DFT results

According to G0W0 from r2SCAN (with r2SCAN's spin-orbit coupling added), AlBr in F-43m has a minimum vertical band gap from one-shot GW with spin-orbit coupling of 3.18 eV and a calculated difference between the direct and fundamental band gaps (G0W0+SOC) of 0.32 eV. At the DFT (r2SCAN) level, CsGaTe2 in C2/c shows a formation energy per atom of -0.9 eV atom⁻¹. At the DFT (PBEsol) level, La2MgTiO6 in P21/c shows an atomic volume of 12 Å³/atom. Experiment gives it a volume of 12.10 Å³/atom (diffraction). According to DFT (r2SCAN), ZrSiSb in Pnma has a density of 6.48 g cm⁻³, a formation energy with respect to competing phases of 59 meV per atom, a crystal binding energy relative to isolated atoms of 4.90 eV atom⁻¹ and a DOS at the Fermi level of 0.37 per eV per atom. At the r2SCAN+rVV10 level, K3Bi2SbSe6 in C2/m shows a formation energy per atom of -0.9 eV atom⁻¹. At the r2SCAN+U level, Y2FeSbO7 in Imma shows a density of 5.79 g cm⁻³ and a formation energy with respect to competing phases of -2 meV per atom. As measured, Y2FeSbO7 (pyrochlore, Fd-3m) has a density of 5.811 g/cm³ (powder, calculated from X-ray cell). At the r2SCAN+rVV10 level, a (010)-oriented LaNbO4 surface in P21/c shows an E_vac − E_VBM of 6.8 eV. At the DFT (r2SCAN) level, TiTaAl2 in P4/mmm shows a formation energy per atom of -0.4 eV atom⁻¹.